Computed values

formula & space group & case & experimental value & method & remark & result \\
\hline
AlN & F-43m, cubic & - & band gap 5.34 eV (zincblende) & PBEsol+D3(BJ)-ATM & - & calculated E$_g$ 3.20 eV \\
LaNiZn & P-62m & - & - & DFT-PBEsol & - & density of states within about 0.2 eV of the Fermi energy 0.713 states/eV per atom \\
rock-salt SrS & Fm-3m & - & formation enthalpy -473 kJ/mol (298 K, thermochemical tables) & PBE+D3(BJ) & doubtful: it includes the strain energy of another functional's geometry & formation energy from the elements -2.35 eV atom⁻¹ \\
WSSe & P-3m1, trigonal & two-dimensional crystal, 1 layer & - & DFT (LDA) & - & average electron effective mass 0.28 m_0 \\
TaSnSe4 & C2/m & - & - & DFT-PBE & doubtful: it includes the strain energy of another functional's geometry & formation energy from the elements -0.52 eV atom⁻¹ \\
TaTiRu2 & P4/mmm & (110) surface, 8.8 Å film & - & DFT-PBE & - & surface energy γ 2.25 J/m² \\
Zn$_2$SSe & P3m1, trigonal & V$_{\mathrm{Zn}}^{0}$ defect (site 6 of 6), 36-atom cell, from the pure elements & - & DFT (LDA) & doubtful: it includes the strain energy of another functional's geometry & ΔE$_f$ 3.25 eV \\
PbGe$_3$O$_8$ & Immm, orthorhombic & Ga$_{\mathrm{Ge}}$ defect (site 2 of 2), 1 in 6 & - & PW91 & doubtful & M$_{tot}$ per cell 0.376 μ_B; highest spin moment of any atom 0.089 μ_B \\
PbSe & - & sheet & - & DFT-r2SCAN & - & CBM depth below vacuum 2.93 eV \\
TaVO$_5$ & Pnma, orthorhombic & Mo$_{\mathrm{Ta}}$ defect, 1 in 4 & - & SCAN & doubtful & M$_{tot}$ per cell 0.417 μ_B; highest spin moment of any atom 0.224 μ_B \\
SrPbTi$_2$O$_6$ & I4mm, tetragonal & Ga$_{\mathrm{Pb}}$ defect, 1 in 4 & - & DFT-PBE & - & M$_{tot}$ per cell 0.999 μ_B \\
TaNbSe8 & P422 & - & - & DFT-PBEsol & - & density of states within about 0.4 eV of the Fermi energy 0.269 states/eV per atom \\
W$_4$S$_7$Se & P3m1, trigonal & Cl$_{\mathrm{S}}$ defect (site 7 of 7), 1 in 21 & - & vdW-DF-cx & - & calculated widest band gap in the vicinity of the Fermi level 0.369 eV; calculated HOMO-LUMO gap 0.000 eV \\
LiFeN & P6$_3$mc, hexagonal & - & - & MS2 & - & calculated minimum direct energy gap 1.068 eV \\
W$_2$Se$_3$Te & P3m1, trigonal & V$_{\mathrm{Se}}^{0}$ defect (site 3 of 3), 24-atom cell, from the pure elements & - & DFT-PBEsol & doubtful: it includes the strain energy of another functional's geometry & ΔE$_f$ 3.32 eV \\
HfZrO$_4$(0 0 1) slab & P2$_1$/c, monoclinic & 8.1 Å film & - & DFT (LDA) & doubtful: it includes the strain energy of another functional's geometry & surface energy γ 1.69 J/m² \\
Hf$_3$ZrO$_8$ & P2/m, monoclinic & Zr$_{\mathrm{Hf}}^{0}$ defect (site 2 of 2), 24-atom cell, from the pure elements & - & DFT-PBE & doubtful & ΔE$_f$ 0.40 eV \\
Hg$_3$Mg$_3$Se$_5$S & P31m, trigonal & - & - & MACE-MPA-0 (machine-learned potential) & - & volume 28.4 Å3/atom \\
InGaS$_2$ & R3m, rhombohedral & two-dimensional crystal, 1 layer & - & PBE+D3(BJ) & - & cleavage energy E$_{cl}$ 0.30 J/m² \\
oP10-FeB$_4$ & - & - & - & DFT (LDA) & doubtful: it includes the strain energy of another functional's geometry & formation energy from the elements -0.25 eV atom⁻¹ \\
In$_2$GaSe$_4$ & - & two-dimensional crystal & - & revPBE & doubtful & electron work function 3.92 eV \\
CrMoCN & P3m1 & - & - & DFT-PBE & doubtful & formation energy from the elements -0.25 eV atom⁻¹ \\
AgCoAl(1 1 0) slab & I4mm, tetragonal & 10.2 Å film & - & DFT-PBEsol & - & electron work function 4.69 eV \\
L12 Ni3Fe & Pm-3m & neutral Ni vacancy, 32-atom cell, Ni-rich & - & DFT-PBEsol & - & ΔE$_f$ 1.88 eV \\
SnGeSe$_2$ & Pmc2$_1$, orthorhombic & two-dimensional crystal, 3 layers & - & PBE0@PBE & - & calculated minimum direct energy gap 1.876 eV \\
Hf2ZrS6 & C2/m & - & - & PBE+D3(BJ) & without LO-TO splitting & top zone-centre optical mode 335 cm⁻¹ \\
Mg$_2$TiSiO$_6$ & Cm, monoclinic & V$_{\mathrm{O}}^{0}$ defect (next to 1 Si), 30-atom cell, from the pure elements & - & SevenNet-l3i5+D3(BJ) (machine-learned potential) & - & ΔE$_f$ 6.14 eV \\
Li4SiO4 & Cmcm & - & - & rigid-ion Morse (force field) & - & Debye temperature from elastic wave velocities 684.6 K \\
GaSb & Pa-3, cubic & - & - & DFT (LDA) & - & density of states within about 0.4 eV of the Fermi energy 0.202 states/eV per atom \\
willemite-II Si$_3$N$_4$ & - & - & Si3N4 (amorphous): band gap 5.0 eV (approximate value) & WC & - & calculated widest band gap in the vicinity of the Fermi level 3.925 eV; calculated HOMO-LUMO gap 3.925 eV \\
NaLiI$_6$O$_{16}$ & P-4, tetragonal & - & - & vdW-DF & - & volume 16.5 Å3/atom \\
HfTi$_2$Fe & P4/mmm, tetragonal & - & - & PET-OMat-S (machine-learned potential) & - & formation energy from the elements -0.13 eV atom⁻¹ \\